{"formula": "CsCl-type PdLi", "xc": "HSE", "electronic density of states near the Fermi level (within about 0.2 eV) [states/eV per atom]": 0.164, "average Fermi velocity [10⁵ m/s]": 13.85}
{"formula": "La2Au3Ga", "sg": "Pmm2", "xc": "r²SCAN", "E_form [eV per atom]": -0.9}
{"formula": "Zn5Se3STe", "sg": "Cm", "case": "+2% biaxial strain in the (001) plane", "xc": "LDA", "volume [Å³ per atom]": 23}
{"formula": "CdHgZn2S4", "sg": "R3m", "case": "-1.5% uniaxial strain along [11-20]", "xc": "MACE-MPA-0 (machine-learned potential)", "energy difference ΔE with respect to the unstrained lattice [meV per atom]": 0.939, "uniaxial stress (+ tensile, − compressive) [GPa]": -0.863}
{"formula": "Au4Pb4Bi3Sb", "sg": "P-43m", "xc": "PET-OMAD-S (machine-learned potential)", "volume [Å³ per atom]": 28}
{"formula": "delafossite AgAlO2", "sg": "R-3m", "case": "-1.5% biaxial strain in the (10-10) plane", "xc": "HSE", "calculated smallest direct gap [eV]": 4.092}
{"formula": "Mg2ZnC3N6", "sg": "C2/m", "case": "at a pressure of 16 GPa", "xc": "HSE", "volume [Å³ per atom]": 9}
{"formula": "ordered Zn0.25Hg0.75S0.5Se0.5", "sg": "C2", "xc": "Stillinger-Weber (force field)", "volume [Å³ per atom]": 25}
{"formula": "Ga3BP4", "sg": "Amm2", "xc": "PET-OMat-S (machine-learned potential)", "bulk modulus K [GPa]": 88}
{"formula": "LaHS2", "sg": "P21/m", "xc": "PET-MAD-S 1.6 (machine-learned potential)", "remark": "without LO-TO splitting", "highest-frequency Γ mode without LO–TO splitting [cm-1]": 2673}
{"formula": "Sc2ZnAl3", "sg": "R-3m", "case": "+1.5% biaxial strain in the (0001) plane", "xc": "LDA", "electronic density of states near the Fermi level (within about 0.2 eV) [states/eV per atom]": 0.718, "energy difference ΔE with respect to the unstrained lattice [meV per atom]": 5.320, "mean in-plane stress σ∥ (positive = tensile) [GPa]": 3.197}
{"formula": "ordered Sn0.5Ge0.25Si0.25", "sg": "C2/m", "xc": "MGGAC", "hole eff. mass (directional harmonic avg.) [m₀]": 0.136}
{"formula": "GaAl2P3", "sg": "I-4m2", "xc": "PBEsol on HSE06 bands+SOC", "hole mobility within the (001) plane at 300 K [cm²/Vs]": 136.8, "hole mobility along the c axis at 300 K [cm²/Vs]": 133.9, "hole mobility parallel to the applied stress at 300 K [cm²/Vs]": 133.9, "μp (⊥ stress, avg., 300 K) [cm²/Vs]": 136.8}
{"formula": "AgCuZnSiTe4", "sg": "I-4", "xc": "rev-vdW-DF2", "remark": "doubtful: it includes the strain energy of another functional's geometry", "E_form [eV per atom]": -0.1}
{"formula": "CdZn6Se7", "sg": "R3m", "xc": "PET-OMAD-S (machine-learned potential)", "polycrystalline shear modulus in the Voigt-Reuss-Hill approximation [GPa]": 25.50, "Young's modulus (Voigt–Reuss–Hill average) [GPa]": 67.04, "C11 [GPa]": 99.74, "C12 [GPa]": 42.62, "C13 [GPa]": 36.57, "C33 [GPa]": 111.2}
{"formula": "Fr4ZnSb2", "sg": "R-3m", "xc": "HSE", "a-axis lattice constant [Å]": 6.650, "lattice constant c [Å]": 30.78, "density ρ [g/cm3]": 5.075, "mean nearest-neighbour distance [Å]": 3.344}
{"formula": "RbNaO", "sg": "F-43m", "xc": "GGA-PBEsol", "volume [Å³ per atom]": 20}
{"formula": "TiCoAgCu", "sg": "P4mm", "case": "at a pressure of 4 GPa", "xc": "r²SCAN", "a-axis lattice constant [Å]": 3.008, "lattice constant c [Å]": 5.934, "density ρ [g/cm3]": 8.605, "mean nearest-neighbour distance [Å]": 2.510, "shortest center-to-vertex distance in the Ti coordination polyhedron [Å]": 2.407, "d_max from Ti to its first coordination shell [Å]": 3.076}
{"formula": "BaPd2Al", "sg": "Pmmn", "xc": "HSE12s+SOC", "remark": "doubtful", "electronic density of states near the Fermi level (within about 0.2 eV) [states/eV per atom]": 0.327}
{"formula": "AlAs", "sg": "P42/mnm", "case": "-1.2% [110] uniaxial strain", "xc": "rSCAN", "calculated smallest direct gap [eV]": 1.820, "observed": "unstrained AlAs (F-43m): smallest direct gap 3.0 eV (298 K)"}
{"formula": "rock-salt TiN", "sg": "Fm-3m", "xc": "HSE", "electronic density of states near the Fermi level (within about 0.2 eV) [states/eV per atom]": 0.321, "average Fermi velocity [10⁵ m/s]": 9.259}
{"formula": "ordered In0.75Ga0.25P0.75Sb0.25", "sg": "Pmm2", "xc": "PET-OMAD-S (machine-learned potential)", "softest optical mode frequency at q = 0 (negative if unstable) [cm-1]": 42.27, "directionally averaged lattice thermal conductivity κL at 300 K [W/m-K]": 10.76, "average κL at 300 K (isotopically pure) [W/m-K]": 10.86}
{"formula": "zinc-blende GaN", "sg": "F-43m", "xc": "TM", "calculated energy band gap [eV]": 1.7, "observed": "band gap 3.23 eV (zincblende, direct, modulated photoreflectance)"}
{"formula": "Ba2Ag", "sg": "Amm2", "xc": "HISS", "calculated energy band gap [eV]": 0.0}
{"formula": "CuPtAl2", "sg": "Cmmm", "xc": "HSE", "Debye temperature from elastic constants [K]": 334.4}
{"formula": "rock-salt NaF", "case": "biaxially strained by -3% in the (111) plane", "xc": "PBEsol+D3", "volume [Å³ per atom]": 12, "observed": "unstrained NaF (Fm-3m): volume 12.44 Å³/atom (303 K, diffraction)"}
{"formula": "CaFe2Si2", "sg": "I4/mmm", "case": "+2% uniaxial strain along [100], other dimensions held", "xc": "HSE", "electronic density of states near the Fermi level (within about 0.2 eV) [states/eV per atom]": 0.398, "spin polarisation near the Fermi level [%]": -21.79, "maximum site-projected spin moment [μB]": 3.068}
{"formula": "CuAgSi2N2O2", "sg": "Pm", "xc": "PBEsol+D3(BJ)", "electron effective mass [m₀]": 0.37}
{"formula": "La2CuOsSi6", "sg": "Amm2", "xc": "GGA-PBEsol", "volume [Å³ per atom]": 18}
{"formula": "RaNiBr6", "sg": "R-3m", "xc": "PET-MAD-S 1.6 (machine-learned potential)", "remark": "without LO-TO splitting", "highest-frequency Γ mode without LO–TO splitting [cm-1]": 261}
{"formula": "BaPdAlSi2", "sg": "I4mm", "xc": "mBEEF", "E_form [eV per atom]": -0.5}
{"formula": "GaB2Sb3", "sg": "P3m1", "xc": "GGA-PBEsol", "electronic density of states near the Fermi level (within about 0.2 eV) [states/eV per atom]": 0.136}